DFT results

Within rVV10, Pt3TeSe5 [P3m1] (remark: without LO-TO splitting) is found to have a top zone-centre optical mode of 204 cm⁻¹. Pb3Ge2Si [P3m1] was studied in DFT-PBEsol (remark: without LO-TO splitting), where its top zone-centre optical mode equals 285 cm⁻¹. Mo3WO12 [P1] ((001) plane strained biaxially by +3%, remaining dimensions unchanged) was studied in DFT-r2SCAN (remark: without LO-TO splitting), where its top zone-centre optical mode equals 1033 cm⁻¹. BaGeAs2O8 [C2/m] was studied in r²SCAN+D3(BJ)-ATM (remark: without LO-TO splitting), where its top zone-centre optical mode equals 937 cm⁻¹. Within HSE06+D3(BJ), beta-vanadium pentoxide [P2_1/m] (uniaxial strain ∥ [100]: +2.4%) (remark: without LO-TO splitting) is found to have a top zone-centre optical mode of 1158 cm⁻¹. In experiments on unstrained V2O5 (P21/m), the highest zone-centre phonon is 1017 cm⁻¹ (powder, Raman spectroscopy). Within EAM (force field), Ta2Al [P-62m] (remark: without LO-TO splitting) is found to have a top zone-centre optical mode of 227 cm⁻¹. Ag2ZnSnS4 [I-42m] (+1% biaxial strain in the (110) plane) was studied in DFT-HSE06 (remark: without LO-TO splitting), where its top zone-centre optical mode equals 342 cm⁻¹. Within DFT-HSE06, CuGaSnTe4 [I-4] (keeping the CuAlSnTe4 lattice) (remark: without LO-TO splitting) is found to have a top zone-centre optical mode of 203 cm⁻¹. Pd5Al [C2/m] was studied in PET-MAD-S 1.6 (machine-learned potential) (remark: without LO-TO splitting), where its top zone-centre optical mode equals 235 cm⁻¹. Mg2Zn3S5 [Imm2] was studied in DFT-r2SCAN (remark: without LO-TO splitting), where its top zone-centre optical mode equals 372 cm⁻¹. YNi4In [F-43m] was studied in DFT-r2SCAN (remark: without LO-TO splitting), where its top zone-centre optical mode equals 292 cm⁻¹. Nb3Mo2WB6 [C2] was studied in MACE-MPA-0 (machine-learned potential) (remark: without LO-TO splitting), where its top zone-centre optical mode equals 644 cm⁻¹.